Simulation summary

crystal  symmetry  case  method  remark  net magnetization [μB/atom]  experimental value
InCoHf$_{2}$  P4/mmm  spins alternating (001) planes  PBEsol  -  0.00  -
Mn$_{2}$Ba$_{3}$O$_{7}$  Imm2  -  MVS  -  0.50  -
Ir$_{6}$CrTi  P4/mmm  -  r2SCAN  -  0.14  -
LuRh2Ni  P4/mmm  on the lattice of LuPt2Ni  LDA  -  0.00  -
Ag$_{3}$Cu$_{2}$Mn$_{3}$  Immm  on the lattice of Mn3Cu2Zn3  r2SCAN  -  1.55  -
NbTiVS$_{6}$  R3  -  HSE06+D3(BJ)  -  0.22  -
Ti2Cd  P63/mmc  -  r2SCAN  -  0.71  -
ordered Mg$_{2}$Hf$_{0.5}$Zr$_{0.5}$FeRh$_{4}$  I4/mmm  -  PBEsol  -  0.53  -
EuMg5  P6/mmm  -  LDA  -  1.19  -
FeAc$_{2}$NaO$_{6}$  Fm$\bar{3}$m  -  PBEsol  not the ground state  0.30  -
CdLi$_{2}$Co$_{6}$Si$_{3}$  Cmmm  on the lattice of Co6Zn2CdSi3  HSE06  -  0.28  -
Pd$_{5}$Pt$_{2}$Co  I4/mmm  spins ferromagnetic  rSCAN  -  0.54  -
MnCo4Ga3  Pmmm  -  PBEsol  -  0.55  -
Pt$_{2}$Co  I4/mmm  +2% biaxial strain in the (001) plane, other dimensions held  PBEsol  -  0.88  -
Fe$_{3}$Ta$_{2}$La  P4/mmm  spins alternating (110) planes  PBEsol  -  0.00  -
Heusler SnCo$_{2}$Hf  Fm$\bar{3}$m  -  LDA  -  0.39  net moment 0.502 μB/atom (or 2.15 when corrected for impurity phases, extrapolated to 0 K, by SQUID magnetometry, on an arc-melted, annealed sample)